Computed values

Zr4Se3S5 (space group P1) by r2SCAN+D3(BJ) → calculated Eg 0.8 eV
In3P2As (space group I-4m2), (100) surface, slab thickness = 6.4 Å by HSE03 → calculated Eg 1.0 eV
B1 hafnium nitride, (001) surface, slab thickness = 20.4 Å by RPBE → calculated Eg 0.0 eV [experiment: bulk HfN (Fm-3m): band gap 0 eV (a metal, no gap)]
HgGa2Te4 (space group I-42m) by HSE06@PBE → calculated Eg 1.0 eV
Cd2SnO4 (cadmium stannate) (space group Pbam), (010) surface, slab thickness = 14.9 Å by HSE06@PBE → calculated Eg 1.9 eV
CdHgS2 (space group R3m), (11-20) surface, slab thickness = 8.4 Å by PBE0@PBE → calculated Eg 2.6 eV
TiGa3 (space group Pm-3m), (111) surface, slab thickness = 9.1 Å by r2SCAN → calculated Eg 0.0 eV [experiment: bulk TiGa3 (tetragonal, I4/mmm): band gap 0 eV (a metal, no gap)]
SiO2 (silica) (space group Cc), (010) surface, slab thickness = 4.4 Å by PBE0@PBE → calculated Eg 8.0 eV [experiment: bulk SiO2 (amorphous, fused silica): band gap 9.0 eV (298 K)]
InGa2P3 (space group Cmc21), (110) surface, 3.9 Å film by r2SCAN → calculated Eg 2.5 eV
Al6As5P (space group P31m) by LDA → calculated Eg 1.7 eV
Y3In2N5 (space group R-3m), (11-20) surface, slab thickness = 6.9 Å by HSE06 → calculated Eg 1.4 eV
zircon-type BTaO4, (110) surface, slab thickness = 4.4 Å by PBEsol → calculated Eg 2.9 eV
delta-AuSn, (10-10) surface, slab thickness = 7.6 Å by PBE → calculated Eg 0.0 eV [experiment: bulk AuSn (B8_1, P63/mmc): band gap 0 eV (a metal, no gap)]
zinc blende magnesium selenide by mBJ → calculated Eg 4.0 eV [experiment: band gap 4.0 eV (zincblende)]
In4GaBi5 (space group I-4m2) by r2SCAN → calculated Eg 0.0 eV
3C-silicon carbide (space group F-43m) by GW (G0W0@PBE) → calculated Eg 2.2 eV [experiment: band gap 2.4 eV (3C, zincblende, 298 K)]
Ca2PbF6 (space group P-3m1), (10-10) surface, slab thickness = 10.4 Å by PBE → calculated Eg 4.7 eV
Li12Cl9IBr2 (space group C2/m) by LDA → calculated Eg 4.5 eV
wurtzite aluminum phosphide (space group P6_3mc), (11-20) surface, slab thickness = 3.9 Å by PBE+rVV10L → calculated Eg 2.2 eV [experiment: bulk AlP (phase not stated): band gap 2.45 eV (approximate)]
LaCu2 (space group P6/mmm), (10-11) surface, slab thickness = 7.9 Å by PBEsol → calculated Eg 0.0 eV
Au2P3 (space group C2/m) by HSE06 (remark: doubtful: the gap is so narrow that the bands may be crossed or inverted) → calculated Eg 0.1 eV
monoclinic wolframite scandium niobate, (001) surface, slab thickness = 7.6 Å by PBE → calculated Eg 2.8 eV [experiment: ScNbO4 (P2/c): optical gap 4.8 eV (from a fit with excitons, not a Tauc plot, at room temperature, by diffuse reflectance, on a powder)]
Bi2Sb2S3Te3 (space group C2/m) by HSE06@PBE → calculated Eg 0.5 eV
CsLuS2 (space group P6_3/mmc), (11-20) surface, slab thickness = 3.9 Å by HSE06@PBE → calculated Eg 4.0 eV
MoSSe (space group P6_3mc) by TPSS → calculated Eg 0.7 eV [experiment: MoSSe (P3m1): band gap 1.96 eV (film, 1 layer, 13 K, scanning tunnelling spectroscopy)]
NaBa2O6Cl (space group Fm-3m) by HSE06@PBE → calculated Eg 2.8 eV
Sb2SeTe2 (space group R3m), 2D sheet, 3 layers thick by PBEsol+D3(BJ) (remark: doubtful) → calculated Eg 0.2 eV [experiment: bulk Sb2SeTe2 (R-3m): band gap 0.34 eV (296 K, optical transmission)]
ScBi2AlO6 (space group R3) by HSE06 → calculated Eg 2.7 eV
SnGeTe2 (space group Cm), (010) surface, slab thickness = 8.6 Å by HSE06 → calculated Eg 0.9 eV
Pt2Ga3, (0001) slab, t ≈ 10 Å, outermost Ga atoms replaced with In by r2SCAN → calculated Eg 0.0 eV
HfTiGa2As2 (space group C2), (100) surface, slab thickness = 8.9 Å by r2SCAN → calculated Eg 0.0 eV
SrCd2As2 (space group P-3m1), (0001) surface, slab thickness = 7.3 Å by revTPSS → calculated Eg 0.5 eV